Simulation summary

formula & space group & system & functional & remark & result & measured \\
\hline
BaB₂S₄ & Cc & (100) in-plane biaxial strain of +1.2% & PBEsol+D3 & - & theoretical minimum direct band gap 2.504 eV & - \\
SnGe3Se4 & Pm & - & LDA & - & electron effective mass 0.21 m_e & - \\
CuInO₃ & R3m & - & r2SCAN & - & DOS within ~0.2 eV of EF 0.333 states/eV per atom & - \\
TiNiSi₄ & R3̄m & - & LDA & without LO-TO splitting & highest phonon wavenumber at q = 0 (without LO–TO splitting) 426 cm-1 & - \\
BP & P6̄m2 & - & LDA & - & elastic constant C33 25.43 GPa; elastic constant C44 7.13 GPa; Poisson's ratio (Voigt–Reuss–Hill average) 0.233 & BP (F-43m): Poisson's ratio 0.15 (polycrystal, derived from nanoindentation modulus and X-ray bulk modulus) \\
CrI2 & P21 & -1% uniaxial strain along [100] & PBE+D3(BJ) & doubtful: the gap is so narrow that the bands may be inverted & hole effective mass (harmonic mean over directions) 1.962 m_e & - \\
rhombohedral BiFeO₃ & - & (0001) in-plane biaxial strain of +1.5% & PBEsol & doubtful & electron effective mass 4.18 m_e & - \\
Zr2MoTiSe8 & - & sheet & WC & - & magnetization M 0.0 μB per atom & - \\
GaScO₃ & R3m & - & RPBE & - & lowest zone-center optical phonon frequency (negative if imaginary) 90.04 cm-1 & - \\
GaAlN₂ & P3m1 & uniaxially strained by +1% along [0001] & GW (G0W0@PBE) & - & theoretical minimum direct band gap 4.047 eV & - \\
Ga₃Sb₂N & Cc & - & PBE & doubtful & DOS within ~0.4 eV of EF 0.065 states/eV per atom & - \\
tetragonal ZrOS & - & (001) in-plane biaxial strain of +2%, no out-of-plane cell relaxation & LDA & doubtful & static εr 23 & - \\
VAl3O6 & R3 & -2% biaxial strain in the (0001) plane & PBEsol & - & magnetization M 0.2 μB per atom & - \\
LuAlNb₂O₈ & Cm & - & HSE06 & - & theoretical Eg 4.8 eV & - \\
CsCaH₃ & Pm3̄m & - & LDA & - & average volume per atom 18 Å3/atom & - \\
NbN & Fm-3m & - & PBEsol & - & mass per unit volume 8.465 g cm⁻³; cell parameter a 4.378 Å; mean bond length between the Nb site and its 6 nearest neighbours 2.189 Å & density 8.43 g/cm³ (B1 (NaCl)), a = 4.39 Å (cubic, 298 K) \\
Ni₃In₂Bi₂ & C2/m & (100) in-plane biaxial strain of +1.5% & r2SCAN & - & DOS within ~0.2 eV of EF 0.506 states/eV per atom; energy relative to the unstrained structure 3.100 meV per atom; average in-plane stress (tensile positive) 1.619 GPa & - \\
Sc₂BiAlO₆ & R3 & uniaxially strained by -2% along [0001] & WC & - & theoretical minimum direct band gap 2.371 eV & - \\
Sr₂TiNbO₆ & I4/m & (001) in-plane biaxial strain of +1.5% & MACE-MPA-0 (machine-learned potential) & - & energy relative to the unstrained structure 5.133 meV per atom; average in-plane stress (tensile positive) 4.189 GPa & - \\
Cs2LaV2O7 & P-1 & - & PBE+U & - & magnetization M 0.1 μB per atom & - \\
Ca₂CuO₃ & Immm & - & r2SCAN & - & cell parameter a 3.255 Å; b lattice parameter 3.791 Å; c 12.15 Å; mass per unit volume 4.248 g cm⁻³; average distance from each atom to its closest neighbor 2.053 Å; shortest O–X distance (X in the first shell) 1.896 Å & a = 3.259, b = 3.779, c = 12.239 Å (diffraction, on the paper's own axes), density 4.21 g/cm³ (single crystal, X-ray density) \\
K₃NaCu₄Mo₄N₈ & I4̄m2 & external pressure of 3 GPa & PET-OMAD-S (machine-learned potential) & - & average volume per atom 15 Å3/atom & - \\
L12 Ni₃Fe & - & - & PBE & - & DOS within ~0.2 eV of EF 0.766 states/eV per atom; spin polarization near the Fermi level -60.83 %; maximum spin magnetic moment on a single atom 2.899 Bohr magnetons & ordered moment 2.99 μB (Cu3Au type, for Fe, ordered state) \\
LaZrNO₂ & Pmma & - & rSCAN & doubtful & hole effective mass (harmonic mean over directions) 0.663 m_e & - \\